* monoclinic In₃Ga₂P₅ (space group C2): HSE calculated largest eigenvalue gap in the neighborhood of the Fermi level 1.812 eV, calculated HOMO-LUMO gap 1.812 eV
* CdI2-type SiS₂ (space group P3̄m1), selenium at the sulfur position, 1 of 36 replaced: HSE06+D3(BJ) calculated largest eigenvalue gap in the neighborhood of the Fermi level 2.090 eV, calculated HOMO-LUMO gap 2.090 eV
* orthorhombic K₃Ta₂NbO₉ (space group Cmmm), neutral potassium vacancy (site 1 of 2), simulation box of 30 atoms: HSE calculated largest eigenvalue gap in the neighborhood of the Fermi level 3.240 eV, calculated HOMO-LUMO gap 0.000 eV
* cubic Rb₂NaTlF₆ (space group Fm3̄m), tin at the thallium position, 1 of 4 replaced: optB88-vdW calculated largest eigenvalue gap in the neighborhood of the Fermi level 3.488 eV, calculated HOMO-LUMO gap 0.000 eV
* InAl3Sb4 (space group I-42m), As substituting for Sb, 25% As: optB86b-vdW calculated largest eigenvalue gap in the neighborhood of the Fermi level 0.815 eV, calculated HOMO-LUMO gap 0.815 eV
* M-type LuTaO₄ (space group C2/c), phosphorus at the oxygen position (4-fold site), 6.25% P-doped: HSE calculated largest eigenvalue gap in the neighborhood of the Fermi level 1.702 eV, calculated HOMO-LUMO gap 1.632 eV, M_tot per cell 1 μ_B, maximum local spin moment 0.481 μ_B
* wurtz-kesterite Li₂ZnSnSe₄, tellurium at the selenium position (site 2 of 4), 1 of 16 replaced: DD-RSH-CAM+SOC calculated largest eigenvalue gap in the neighborhood of the Fermi level 2.920 eV, calculated HOMO-LUMO gap 2.920 eV [expt.: undoped Li2ZnSnSe4 (Pc): band gap 2.0 eV (powder, diffuse reflectance)]
* 2H-GaS: HSE06+D3(BJ) calculated largest eigenvalue gap in the neighborhood of the Fermi level 2.418 eV, calculated HOMO-LUMO gap 2.418 eV [expt.: band gap 2.55 eV (derivative of transmittance and reflectance spectra)]
* LiNbO2 (space group P63/mmc), Ta substituting for Li, 1 in 8: HSE calculated largest eigenvalue gap in the neighborhood of the Fermi level 1.338 eV, calculated HOMO-LUMO gap 0.000 eV
* trigonal SrIr₂P₂ (space group P3₂), iron at the iridium position (site 1 of 2), 1 of 18 replaced: mBEEF (remark: doubtful: the run may have ended in a false, metastable or unconverged electronic or spin state) calculated largest eigenvalue gap in the neighborhood of the Fermi level 0.229 eV, calculated HOMO-LUMO gap 0.000 eV
* rhombohedral LaBiAl₂O₆ (space group R3), neutral oxygen vacancy (site 2 of 2), simulation box of 40 atoms: TASK calculated largest eigenvalue gap in the neighborhood of the Fermi level 2.390 eV, calculated HOMO-LUMO gap 2.390 eV
* monoclinic Ag₂Al₂Se₃Te (space group C2), antimony at the tellurium position, 1 of 4 replaced: B1WC (remark: doubtful) calculated largest eigenvalue gap in the neighborhood of the Fermi level 0.977 eV
* chalcopyrite CdSiAs2 (space group I-42d), Pd substituting for Cd, 1 in 10: DD-PBE0 calculated largest eigenvalue gap in the neighborhood of the Fermi level 0.670 eV, calculated HOMO-LUMO gap 0.670 eV [expt.: undoped CdSiAs2 (chalcopyrite, I-42d): band gap 1.51 eV]
* open-framework Si (Si24), substitutional magnesium dopant (site 3 of 3), 1 of 60 replaced: HSE (remark: doubtful) calculated largest eigenvalue gap in the neighborhood of the Fermi level 0.819 eV, M_tot per cell 0.000 μ_B [expt.: undoped Si (Si24, orthorhombic, Cmcm): band gap 1.3 eV (direct, approximate value)]
* rhombohedral Cd₃InAlO₆ (space group R3m): TASK calculated largest eigenvalue gap in the neighborhood of the Fermi level 1.267 eV, calculated HOMO-LUMO gap 1.267 eV
* Ag2AlAsS4 (space group P1), neutral He interstitial, 32-atom cell: HSE calculated largest eigenvalue gap in the neighborhood of the Fermi level 2.249 eV, calculated HOMO-LUMO gap 2.249 eV
* Ba3SSe2 (space group P-3m1), Br substituting for S, 1 in 4: DFT-LDA calculated largest eigenvalue gap in the neighborhood of the Fermi level 1.769 eV, calculated HOMO-LUMO gap 0.000 eV
* triclinic NiSe₂V₂O₁₀ (space group P1̄), neutral interstitial nickel, simulation box of 30 atoms: HSE calculated largest eigenvalue gap in the neighborhood of the Fermi level 2.545 eV, calculated HOMO-LUMO gap 2.545 eV, M_tot per cell 6 μ_B, maximum local spin moment 1.759 μ_B
* monoclinic SiSe₂ (space group P2₁/c), niobium at the silicon position (site 2 of 2), 1 of 8 replaced: HSE06+D3 calculated largest eigenvalue gap in the neighborhood of the Fermi level 1.571 eV, calculated HOMO-LUMO gap 1.571 eV, M_tot per cell 1 μ_B, maximum local spin moment 0.770 μ_B [expt.: undoped SiSe2 (phase not stated): band gap 2.4 eV]
* delafossite AgAlO₂ (space group R3̄m), lithium at the aluminum position, 1 of 16 replaced: HSE calculated largest eigenvalue gap in the neighborhood of the Fermi level 2.857 eV, calculated HOMO-LUMO gap 0.000 eV [expt.: undoped AgAlO2 (3-layer polytype, R-3m): band gap 3.2 eV (powder, diffuse reflectance)]
* monoclinic La₂C₂N₄O (space group C2/c), bromine at the oxygen position, 1 of 6 replaced: GGA-PBEsol (remark: doubtful: the cell isn't fully relaxed) calculated largest eigenvalue gap in the neighborhood of the Fermi level 2.230 eV, calculated HOMO-LUMO gap 0.345 eV
* trigonal NaTi₂Cl₆ (space group P3̄1m): r²SCAN calculated largest eigenvalue gap in the neighborhood of the Fermi level 0.377 eV, calculated HOMO-LUMO gap 0.000 eV
* rhombohedral Pb₄SnSe₅ (space group R3̄m): TASK calculated largest eigenvalue gap in the neighborhood of the Fermi level 1.074 eV, calculated HOMO-LUMO gap 1.074 eV
* rhombohedral Mg₂ScNbO₆ (space group R3), tin at the niobium position, 1 of 4 replaced: r²SCAN calculated largest eigenvalue gap in the neighborhood of the Fermi level 4.256 eV, calculated HOMO-LUMO gap 0.000 eV